Simulation summary

| Formula | Space group | System | lab value | Theory | Volume per atom [Å³ per atom] |
|---|---|---|---|---|---|
| ScIn3N4 | P-43m | - | - | SevenNet-0 (machine-learned potential) | 16 |
| stannite-type Cu2ZnSnSe4 | - | - | volume 22.93 Å³/atom (diffraction) | r2SCAN | 23 |
| MgCdHg4Te6 | P3m1, No. 156 | - | - | r2SCAN | 35 |
| C49 TiSi2 | Cmcm | - | TiSi2 (Fddd): volume 14.14 Å³/atom (diffraction) | r2SCAN+rVV10 | 14 |
| LiFe2Si | Fm-3m | - | - | mBEEF | 10 |
| V3W5 | P4/mmm, No. 123 | - | - | r2SCAN+SOC | 15 |
| AuAg2Sn | I-4m2, No. 119 | - | - | PBEsol | 18 |
| orthorhombic BaSi2 | - | -1% uniaxial strain along [010] | unstrained BaSi2 (Pnma): volume 29.03 Å³/atom (diffraction) | r2SCAN | 29 |
| GaSbO4 | P2/c, No. 13 | - | - | OFR2 | 11 |
| SiC | P3m1, No. 156 | - | SiC (R3m): volume 10.33 Å³/atom (diffraction) | GFN1-xTB (tight binding) | 11 |
| In2Al3As5 | I-4m2, No. 119 | - | - | PET-OMat-S (machine-learned potential) | 26 |
| K6O2S | P-31m, No. 162 | - | - | r2SCAN | 31 |
| PbSe | P21/m | at 1.5 GPa | PbSe (Fm-3m) at ambient pressure: volume 28.67 Å³/atom (298 K, diffraction) | r2SCAN | 31 |
| In3ScAl2Sb6 | Pmm2 | - | - | HSE06 | 33 |
| ZnLaLuSiO6 | R3, No. 146 | - | - | BEEF-vdW | 11 |
| KCu2VO4 | I-42m, No. 121 | - | - | PBEsol | 12 |
| Ge3Sc2Se2Te4 | R3m | - | - | rVV10 | 28 |
| CdI2-type SiS2 | P-3m1, No. 164 | at 4.5 GPa | SiS2 (I-42d) at ambient pressure: volume 21.34 Å³/atom (diffraction) | r2SCAN+D3(BJ) | 16 |
| TaRh2 | Cmmm, No. 65 | - | - | HSE06 | 15 |
| InB4N3P2 | Cm, No. 8 | - | - | HSE06 | 10 |
| Zr2Cu4Si3Ge | Amm2, No. 38 | - | - | MACE-MPA-0 (machine-learned potential) | 15 |
| half-Heusler ZrNiGe | F-43m | +3% biaxial strain in the (001) plane | - | LDA | 17 |
| LaRu | Pm-3m, No. 221 | - | - | HSEsol+SOC | 22 |
| β-BaZrF6 | - | +3% biaxial strain in the (001) plane | unstrained BaZrF6 (Cmme): volume 15.02 Å³/atom (293 K, diffraction) | PBEsol | 15 |
| SnGe | C2/m, No. 12 | at 4 GPa | - | r2SCAN+rVV10 | 27 |
| InGa4P3Sb2 | R3m, No. 160 | - | - | PBEsol | 24 |
| BaMg2Au | Cmcm | - | - | PBEsol | 27 |
| Mg4IrCu | I422, No. 97 | at 10 GPa | - | r2SCAN | 16 |
| InAl2GaAs2Sb2 | Pm | -0.75% biaxial strain in the (010) plane | - | HISS+SOC | 27 |
| Ag2Cu2TiTe4 | I-42m | - | - | HSE06 | 27 |
| BaZn2AlSi | Fmm2, No. 42 | - | - | vdW-DF3-opt2 | 21 |
| Ag2InAlSe4 | I-4, No. 82 | - | - | HSE06 | 26 |